Calculated properties

| Crystal | Symmetry | Case | Functional | Remark | Result | expt. |
|---|---|---|---|---|---|---|
| ordered HfS<sub>0.5</sub>Te<sub>1.5</sub> | No. 12 | 2D slab, 2 layers | HSE12 | - | ionization energy 5.03 eV | - |
| ZrNb<sub>2</sub>Pt | No. 40 | - | r2SCAN | - | formation energy -0.53 eV atom⁻¹ | - |
| MnFe<sub>9</sub>Pt<sub>2</sub> | No. 123 | - | r2SCAN | - | DOS near E<sub>F</sub> (about ±0.4 eV) 0.736 states/eV per atom; spin polarization around the Fermi energy -53.19 %; maximum local spin moment 3.226 μB | - |
| barium nickelate | No. 186 | W at the Ni position (W<sub>Ni</sub>), 1 in 6 | PBEsol | - | unit-cell parameter a 5.637 Å; c-axis lattice parameter 4.855 Å; average of the 6 shortest interatomic distances from the doping site 1.937 Å; relative change in mean atomic volume 3.124 % | - |
| Zr2O | P-3m1 | (11-20) surface, 8.2 Å film | r2SCAN | - | workfunction 2.95 eV | - |
| IrNi<sub>3</sub>Ge<sub>2</sub> | No. 26 | Si at the Ge position (Si<sub>Ge</sub>) (next to 4 Ir and 5 Ni), 1 in 8 | r2SCAN | - | unit-cell parameter a 3.756 Å; lattice constant b 7.177 Å; c-axis lattice parameter 5.468 Å; average of the 9 shortest interatomic distances from the doping site 2.413 Å; relative change in mean atomic volume -0.824 % | - |
| AuNiSb | No. 216 | neutral Sb vacancy (V<sub>Sb</sub>), 24-atom cell, from the pure elements | SCAN+rVV10 | doubtful: it includes the strain energy of another functional's geometry | formation energy E<sub>f</sub> 2.81 eV | - |
| FePt<sub>4</sub>Ni<sub>3</sub>(100) | No. 139 | 5.7 Å film | PET-OMat-S (machine-learned potential) | - | specific surface energy 2.15 J m⁻² | - |
| In3NP2 | Imm2 | (100) surface, 7.9 Å film | MS-PBEl | - | computed smallest valence-to-conduction band gap at the same k-point 1.249 eV | - |
| CsHg<sub>2</sub>GaSe<sub>4</sub> | - | (001) thin film, about 9 Å thick (on the ordered crystal's own axes), with Cu for the outermost Hg | HISS | - | ionization energy 6.12 eV | - |
| HgTeCl | No. 2 | - | r2SCAN+D3(BJ) | - | reciprocal of the direction-averaged inverse hole effective mass 0.297 m_e | - |
| BaSrTi2Sn4O12 | I4mm | - | r2SCAN | doubtful | electron effective mass m* 0.80 m_e | - |
| ordered Hf<sub>1.5</sub>Zr<sub>1.5</sub>GaO | No. 8 | - | PBEsol | - | mean atomic volume 16.2 Å³ per atom | - |
| titanium(III) sulfide | No. 163 | - | LDA | - | DOS near E<sub>F</sub> (about ±0.4 eV) 0.661 states/eV per atom | - |
| orthorhombic perovskite MgTiO3 | Pnma | - | BEEF-vdW | - | mean atomic volume 10.2 Å³ per atom | MgTiO3 (R-3): volume 10.25 Å³/atom (diffraction) |
| Cs<sub>2</sub>I<sub>3</sub>BrF<sub>2</sub> | No. 107 | - | PBEsol | - | reciprocal of the direction-averaged inverse hole effective mass 1.376 m_e; highest zone-center phonon frequency of the computed cell 304.4 cm-1; mixing energy relative to CsI<sub>2</sub>F and CsBr<sub>2</sub>F in the P4/mmm structure -18.02 meV atom⁻¹ | - |